DFT results

## ordered CsCl0.5Br0.5 [P4/mmm]
LDA results
volume: 41.1 Å³/atom

## BaMn2As2 [I4/mmm]
GGA-PBE results
remark: not the ground state
volume: 20.6 Å³/atom

## IrPt [P4/mmm]
PET-OMat-S (machine-learned potential) results
volume: 15.0 Å³/atom

## β-Ge3N4
PET-OMAD-S (machine-learned potential) results
volume: 12.4 Å³/atom

## Hf2ReZn [Fm-3m]
GGA-PBEsol results
volume: 17.3 Å³/atom

## Na4MoWO8 [F-43m]
GGA-PBE results
volume: 14.0 Å³/atom

## Sr3NBi [Pm-3m]
r²SCAN results
volume: 28.6 Å³/atom

## WZ InP
PET-OMAD-S (machine-learned potential) results
volume: 25.4 Å³/atom
expt.: InP (F-43m): volume 25.03 Å³/atom (diffraction)